GeO2 [P43212] / GGA-PBEsol / lowest optical phonon at the zone centre (negative if imaginary): 71.32 cm⁻¹ / mean electronic relative permittivity: 2.959 [observed: GeO2 (P42/mnm): electronic permittivity 4.1 (in the basal plane)]
Y4As2Se3 [P-6m2] / GGA-PBE / volume: 28.0 Å³ per atom
AsTaTe4 [Cmmm], pressure: 0.5 GPa / GGA-PBE / volume: 31.1 Å³ per atom
FeCoPt [P3m1] / MACE-MPA-0 (machine-learned potential) / volume: 13.2 Å³ per atom
niobium nitride (NbN) [Fm-3m] / GGA-PBE / lattice constant a: 4.423 Å / density: 8.209 g/cm³ / mean distance to the nearest neighbour: 2.211 Å / shortest distance from N to its first shell of neighbours: 2.211 Å / longest distance from N to its first shell of neighbours: 2.211 Å [observed: a = 4.37 Å (NaCl type), density 8.36 g/cm³ (cubic, theoretical density)]
InGa2P3 [R3] / revPBE / mean electron effective mass: 0.08 electron masses
B2 HfPd / PET-OMat-S (machine-learned potential) / volume: 18.3 Å³ per atom
HfS2 [P63mc] / optB88-vdW / volume: 22.5 Å³ per atom
CoNi3B2 [Fmm2], +1.5% biaxial strain in the (001) plane / r²SCAN / net magnetic moment: 0.26 μB per atom
NbWV2O8 [Cmm2], +2.4% biaxial strain in the (100) plane / SevenNet-0 (machine-learned potential) (remark: doubtful: it relaxed to a cell whose proportions differ from the given one's by over 8%) / volume: 12.0 Å³ per atom
SrTi2SnO6 [P4/mmm], pressure: 4.5 GPa / r²SCAN / change in volume: -2.228 %
Ba2LaVO6 [I4/m] / PET-OMat-S (machine-learned potential) / elastic constant C44: 16.65 GPa / Poisson's ratio (Hill average): 0.365 / longitudinal speed of sound in a polycrystal: 5.362 km/s / transverse speed of sound in a polycrystal: 2.475 km/s / elastic Debye temperature: 332.1 K
Li4PbSe2I2 [P4/mmm] / PET-MAD-S 1.6 (machine-learned potential) / bulk modulus: 25 GPa
magnesium plumbide (Mg2Pb) [Fm-3m] / r²SCAN / volume: 26.5 Å³ per atom [observed: volume 26.38 Å³/atom (293 K, diffraction)]
tantalum diselenide (TaSe2), two-dimensional (2D) nanosheet, uniaxial ΔL/L0 = +1% along the in-plane direction orthogonal to a shortest lattice vector / PW91 / density of states within about 0.2 eV of the Fermi level: 0.798 states/eV per atom
cesium dihydrogen arsenate (CsH2AsO4) [P21/m], +1% uniaxial strain parallel to [100] / HSE06@PBE / computed band gap: 5.67 eV
germanium monosulfide (GeS) [P63mc] / rev-vdW-DF2 / density of states within about 0.2 eV of the Fermi level: 0.071 states/eV per atom
ZrTa3Si4C8 [I-4m2] / GGA-PBE / density of states within about 0.4 eV of the Fermi level: 0.418 states/eV per atom
PdSn [Pm-3m] / GGA-PBEsol / density of states within about 0.2 eV of the Fermi level: 0.451 states/eV per atom / mean Fermi velocity: 8.311 10⁵ m/s / energy relative to the Pnma structure: 171.9 meV/atom
CsSnI2Br perovskite [P4/mmm] / r2SCAN+D3(BJ) / hole mass (harmonic mean over directions): 0.038 m_e
Ag2Cu2Al [Immm] / r²SCAN / longest distance from Al to its first shell of neighbours: 2.885 Å
SiSn [P3m1] / LDA / volume: 26.2 Å³ per atom
CuGaSiO4 [Cc], -1.5% biaxial strain in the (001) plane / HSE06+D4 / computed band gap: 1.65 eV
PbHgSSe [Pmm2] / GGA-PBEsol / longest distance from Pb to its first shell of neighbours: 3.056 Å